Computed values

r2SCAN+rVV10 predicts that Zr2SSe2Te (P3m1) has a cell volume per atom of 27 Å3/atom.
DFT-PBEsol gives Al1 Ca1 Ga1 S4 (#63) a lowest optical-branch frequency at the BZ center (negative for an imaginary mode) of 33.44 cm-1, a direction-averaged optical dielectric constant of 5.170 and a directionally averaged long-wavelength refractive index of 2.274.
As measured, WTe2 (Pmn21) has a band gap of 0.07 eV (nanostructure, 1 layer, micro-focus laser ARPES at 30-40 K). DFT-HSE06 gives 2H-WTe2 (P63/mmc) a computed energy band gap of 1.2 eV.
PBEsol+DMFT gives Co1 Ge1 (#62) a highest long-lived on-site d-electron moment in the paramagnetic (PM) phase of 0.215 Bohr magnetons, an instantaneous d-shell moment (maximum over sites) of 1.377 Bohr magnetons and a quasi-particle mass in units of the bare band mass of 1.436.
DFT-r2SCAN gives Al2 Ga3 In3 N8 (#156) a formation enthalpy of -0.6 eV atom⁻¹.
DFT-PBEsol predicts that ordered Sn0.2Ge0.8 (#160) has a cell volume per atom of 25 Å3/atom.
HSE12s gives Au1 Cu2 In2 Pd1 Zr2 (#115) (lattice fixed to that of Zr2PdNiCu2In2) a DOS within ~0.2 eV of EF of 0.178 states/eV per atom.
DFT-r2SCAN gives Se1 Sr9 Te2 (#12) (lattice fixed to that of Ba9Te2Se) (remark: without LO-TO splitting) a highest-frequency Γ mode without LO–TO splitting of 103 cm-1.
mTASK gives Mg1 N6 Sr2 Zr3 (#12) a harmonic mean of the directional hole effective masses of 0.440 m0.
SCAN+rVV10 predicts that Cu2 Ga1 Zr1 (#225) (-2.25% strain along [111], no Poisson relaxation) has a DOS within ~0.2 eV of EF of 0.267 states/eV per atom, a mean Fermi speed of 8.195 10⁵ m/s, an E(ε) − E(0) of 5.225 meV per atom and a σ_uniaxial (tensile > 0) of -5.765 GPa.
DFT (LDA) predicts that Ag1 Ca2 Ga1 (#225) has a cell volume per atom of 23 Å3/atom.
Experiment gives Au1 Ti3 (Pm-3m) a volume of 17.83 Å³/atom (diffraction). BEEF-vdW predicts that Au1 Ti3 (#123) has a cell volume per atom of 17 Å3/atom.